{"formula": "Cd2SnSiP4", "sg": "I-4", "xc": "r2SCAN+rVV10", "lattice thermal conductivity along a at 300 K by the Boltzmann equation in r2SCAN [W/(m K)]": 12.70, "lattice thermal conductivity along b at 300 K by the Boltzmann equation in r2SCAN [W/(m K)]": 12.70, "lattice thermal conductivity along c at 300 K by the Boltzmann equation in r2SCAN [W/(m K)]": 10.72, "free path beyond which half of the heat is carried at 300 K by the Boltzmann equation in r2SCAN [nm]": 417.8, "mean lattice thermal conductivity with one isotope of each element at 300 K by the Boltzmann equation in r2SCAN [W/(m K)]": 12.41, "share of the heat-carrying phonons' scattering that is by four-phonon collisions at 300 K by the Boltzmann equation in r2SCAN [%]": 12.0}
{"formula": "MnOs3 (10-13)", "sg": "P63/mmc", "xc": "r²SCAN", "surface energy [J/m²]": 3.08}
{"formula": "Mg4CdS5", "sg": "I-4m2", "xc": "r²SCAN", "bulk modulus [GPa]": 60}
{"formula": "double perovskite NaLaMgWO6", "sg": "C2/m", "xc": "HSE06", "calculated band gap [eV]": 4.63}
{"formula": "monoclinic ferric phosphate (012)", "xc": "r2SCAN+U", "surface energy [J/m²]": 0.83}
{"formula": "PbTi3O7", "sg": "P21/m", "xc": "HSE06", "calculated band gap [eV]": 3.31}
{"formula": "SrI4", "sg": "P-1", "case": "temperature: 300", "xc": "Boltzmann equation in PET-MAD, on a structure that the potential relaxed and DFT didn't", "mean lattice thermal conductivity at 300 K by the Boltzmann equation in a learned potential [W/(m K)]": 0.432, "lattice thermal conductivity in its best direction at 300 K by the Boltzmann equation in a learned potential [W/(m K)]": 0.63, "lattice thermal conductivity in its worst direction at 300 K by the Boltzmann equation in a learned potential [W/(m K)]": 0.26, "ratio of the best direction's lattice thermal conductivity to the worst's at 300 K by the Boltzmann equation in a learned potential": 2.47, "mean lattice thermal conductivity with one isotope of each element at 300 K by the Boltzmann equation in a learned potential [W/(m K)]": 0.43, "mean width of the phonons, as a share of their frequency, at 300 K by the Boltzmann equation in a learned potential [%]": 4.78}
{"formula": "cubic triniobium tin (310)", "xc": "r²SCAN", "surface energy [J/m²]": 2.09}
{"formula": "Bi4MnFe3O12", "sg": "P1", "xc": "Boltzmann equation in r2SCAN+U", "share of the lattice thermal conductivity that is tunnelling between modes at 300 K by the Boltzmann equation in r2SCAN+U [%]": 24.57, "mean width of the phonons, as a share of their frequency, at 300 K by the Boltzmann equation in r2SCAN+U [%]": 4.85}
{"formula": "La3SnTe2 (10-1)", "sg": "C2/c", "xc": "r2SCAN+rVV10", "work function [eV]": 3.19}
{"formula": "Sr2La2MgTi3O12", "sg": "P1", "xc": "r2SCAN+rVV10", "net magnetic moment [μB per atom]": 0.00}
{"formula": "NaAcS2", "sg": "I41/amd", "xc": "r²SCAN", "volume [Å³ per atom]": 27.8}
{"formula": "natisite-type lithium vanadyl silicate", "experiment": "ordered moment = 0.55 μB (powder, for V, 1.5 K, polarised neutron diffraction)", "xc": "r2SCAN+U", "largest atomic moment [μB]": 0.71, "magnetisation [T]": 0.00, "lead of parallel spins over the best other order [meV per magnetic atom]": -1}
{"formula": "Co2Al5", "sg": "P63/mmc", "case": "(21-30) surface, no spin", "xc": "r²SCAN", "surface energy [J/m²]": 1.82}
{"formula": "HfRhP", "sg": "Pnma", "xc": "r²SCAN", "density [g/cm³]": 11.57, "energy above competing phases [meV/atom]": -164, "cohesive energy [eV/atom]": 6.38, "states at Fermi level [per eV per atom]": 0.06}
{"formula": "LiWP2O7", "sg": "C2", "xc": "r2SCAN+U", "density [g/cm³]": 4.86, "energy above competing phases [meV/atom]": 14}
{"formula": "MnPt2Se6", "sg": "C2/m", "case": "temperature: 300", "xc": "HSE06", "share of the heat-carrying phonons' scattering that is by four-phonon collisions at 300 K by the Boltzmann equation in HSE06 [%]": 11.9, "free path beyond which half of the heat is carried at 300 K by the Boltzmann equation in HSE06 [nm]": 34.9}
{"formula": "ScCuSi", "sg": "Pnma", "xc": "phonons alone in r2SCAN, at 300 K", "mean free path of electrons at 300 K in r2SCAN [nm]": 7.4}
{"formula": "Th4CN3", "sg": "I4/mmm", "xc": "r²SCAN", "formation energy [eV per atom]": -1.42}
{"formula": "MgCdTeSe", "sg": "R3m", "xc": "HSE06", "calculated least direct gap [eV]": 1.83}
{"formula": "MgGa2H2F6", "sg": "C2/m", "xc": "HSE06", "calculated least direct gap [eV]": 6.76}
{"formula": "Sn5SbTe4", "sg": "I4/mmm", "case": "(112) surface", "xc": "r2SCAN+rVV10", "work function [eV]": 4.40}
{"formula": "chalcopyrite lithium indium telluride", "xc": "r²SCAN", "lattice thermal conductivity along a at 300 K by the Boltzmann equation in r2SCAN [W/(m K)]": 4.62, "lattice thermal conductivity along b at 300 K by the Boltzmann equation in r2SCAN [W/(m K)]": 4.62, "lattice thermal conductivity along c at 300 K by the Boltzmann equation in r2SCAN [W/(m K)]": 6.35, "free path beyond which half of the heat is carried at 300 K by the Boltzmann equation in r2SCAN [nm]": 137.3, "mean lattice thermal conductivity with one isotope of each element at 300 K by the Boltzmann equation in r2SCAN [W/(m K)]": 5.29, "share of the heat-carrying phonons' scattering that is by four-phonon collisions at 300 K by the Boltzmann equation in r2SCAN [%]": 22.3}
{"formula": "pseudobrookite-type aluminium titanate", "xc": "Boltzmann equation in r2SCAN", "share of the lattice thermal conductivity that is tunnelling between modes at 300 K by the Boltzmann equation in r2SCAN [%]": 7.00, "mean width of the phonons, as a share of their frequency, at 300 K by the Boltzmann equation in r2SCAN [%]": 2.40}
{"formula": "AuSCl", "sg": "P21/c", "xc": "HSE06+D3", "formation energy [eV per atom]": -0.12}
{"formula": "Mg3CdS4", "sg": "P-43m", "xc": "r2SCAN+rVV10", "formation energy [eV per atom]": -1.43}
{"formula": "V5GaC2", "sg": "Immm", "xc": "r²SCAN", "ratio of the second-greatest to the greatest of the three principal plasma energies": 0.97, "share of sunlight that a flat surface absorbs [%]": 42, "transmittance of daylight through a film 200 nm thick [%]": 0.00, "plasmonic quality −ε1/ε2 at 555 nm": 0.00, "reflectance at 555 nm [%]": 53, "contrast of the reflectance between polarisations at 555 nm [points]": 9}
{"formula": "Li3Ni5O10", "sg": "P1", "xc": "Boltzmann equation in r2SCAN+U", "remark": "without scattering by spins", "ratio of the best direction's lattice thermal conductivity to the worst's at 300 K by the Boltzmann equation in r2SCAN+U": 5.00, "lattice thermal conductivity in its worst direction at 300 K by the Boltzmann equation in r2SCAN+U [W/(m K)]": 2.71, "mean lattice thermal conductivity in r2SCAN+U at 300 K [W/(m K)]": 9.50}
{"formula": "LaPdIn5", "sg": "P4/mmm", "case": "(113) surface", "xc": "r2SCAN+rVV10", "surface energy [J/m²]": 0.98}
{"formula": "Zr2ZnIn3", "sg": "Cmmm", "xc": "linear response in PBEsol", "electron-phonon coupling λ": 0.27}
{"formula": "Ta2MoS6", "sg": "Cm", "xc": "optB86b-vdW", "volume [Å³ per atom]": 18.7}
{"formula": "Al2CS", "sg": "I-42d", "xc": "the Bethe-Salpeter equation for an X-ray absorption spectrum (on r2SCAN's bands)", "cross-section at the first peak of the C K edge by the Bethe-Salpeter equation [Mb]": 2.90}